First-principles data

MoZrSe4 (space group P-6m2, No. 187) by GFN1-xTB (tight binding) (remark: doubtful: it relaxed to a cell whose proportions differ from the given one's by over 8%; without LO-TO splitting) => top optical phonon 265 cm⁻¹
CuInO (space group P4_222, No. 93) by MACE-MPA-0 (machine-learned potential) (remark: without LO-TO splitting) => top optical phonon 588 cm⁻¹
Cu3Au-type NiPt3 by EAM (force field) (remark: not the ground state; without LO-TO splitting) => top optical phonon 200 cm⁻¹
hcp elemental lithium (space group P6_3/mmc, No. 194), +5.4% [11-20]/[1-100] shear strain by PBE+D3 (remark: without LO-TO splitting) => top optical phonon 345 cm⁻¹
δ′-Al3Li, uniaxial strain ∥ [111]: +1.5% by PBE+D3 (remark: without LO-TO splitting) => top optical phonon 370 cm⁻¹
B20 cobalt monosilicide (space group P2_13, No. 198), uniaxial strain ∥ [001]: +1% by MACE-MPA-0 (machine-learned potential) (remark: without LO-TO splitting) => top optical phonon 412 cm⁻¹ [lab value: unstrained CoSi (P213): highest zone-centre phonon = 420 cm⁻¹ (single crystal, infrared reflectivity)]
Cr2MnP3 (space group P-3m1) by SevenNet-0 (machine-learned potential) (remark: doubtful: it relaxed to a cell whose proportions differ from the given one's by over 8%; without LO-TO splitting) => top optical phonon 456 cm⁻¹
hcp columbium (space group P6_3/mmc, No. 194) by SevenNet-0 (machine-learned potential) (remark: without LO-TO splitting) => top optical phonon 170 cm⁻¹
Ac2ZnSn (space group Fm-3m), +1% biaxial strain in the (001) plane by DFT-PBEsol (remark: without LO-TO splitting) => top optical phonon 114 cm⁻¹
HfO2 (space group P42/nmc) by DFT-r2SCAN (remark: without LO-TO splitting) => top optical phonon 688 cm⁻¹ [lab value: HfO2 (P21/c): highest zone-centre phonon = 773 cm⁻¹ (Raman scattering)]
rock-salt columbium carbide (space group Fm-3m, No. 225), at 3 GPa by DFT-PBEsol (remark: without LO-TO splitting) => top optical phonon 552 cm⁻¹ [lab value: NbC (Fm-3m) at ambient pressure: zone-centre TO phonon = 17 THz, or 567 cm⁻¹ (zone-centre optical mode, TO and LO not distinguished)]
SnIr3Nb3GeSi2 (space group Pm, No. 6) by PET-OMat-S (machine-learned potential) (remark: without LO-TO splitting) => top optical phonon 450 cm⁻¹
TiPbLiH6 (space group F-43m, No. 216) by DFT-PBE (remark: without LO-TO splitting) => top optical phonon 1606 cm⁻¹
LiCdPO4 (space group I-4), +1.6% biaxial strain in the (110) plane by DFT-PBE (remark: without LO-TO splitting) => top optical phonon 959 cm⁻¹
ordered Hg0.25Zn0.75S (space group Pm, No. 6) by Stillinger-Weber (force field) (remark: without LO-TO splitting) => top optical phonon 463 cm⁻¹
Cd2PI (space group R3m, No. 160) by PBE+D3(BJ) (remark: without LO-TO splitting) => top optical phonon 297 cm⁻¹
In2Zn3Ni3 (space group Pmm2, No. 25) by MACE-MPA-0 (machine-learned potential) (remark: without LO-TO splitting) => top optical phonon 201 cm⁻¹
titanium(IV) oxide (space group P4_2/nmc, No. 137) by r2SCAN+SOC (remark: without LO-TO splitting) => top optical phonon 671 cm⁻¹ [lab value: TiO2 (rutile, P42/mnm): highest zone-centre phonon = 826 cm⁻¹ (single crystal, B2g mode)]
Al2GaInSbAs3 (space group Amm2, No. 38) by DFT-PBEsol (remark: without LO-TO splitting) => top optical phonon 350 cm⁻¹
zinc telluride (space group F-43m, No. 216) by DFT-PBE (remark: without LO-TO splitting) => top optical phonon 169 cm⁻¹ [lab value: highest zone-centre phonon = 177 cm⁻¹ (zinc blende, single crystal, 300 K, off-resonance Raman)]
InAuSTe (space group R3m, No. 160) by PET-OMAD-S (machine-learned potential) (remark: without LO-TO splitting) => top optical phonon 314 cm⁻¹
MoTa (space group Cmmm, No. 65), +1.5% (100) biaxial strain by PET-OMat-S (machine-learned potential) (remark: without LO-TO splitting) => top optical phonon 197 cm⁻¹
ZnCd2MgSe4 (space group P3m1, No. 156) by MACE-MPA-0+D3(BJ) (machine-learned potential) (remark: without LO-TO splitting) => top optical phonon 300 cm⁻¹
HfSeS (space group P-3m1, No. 164), -1.5% (0001) biaxial strain by PBE+D3(BJ) (remark: without LO-TO splitting) => top optical phonon 330 cm⁻¹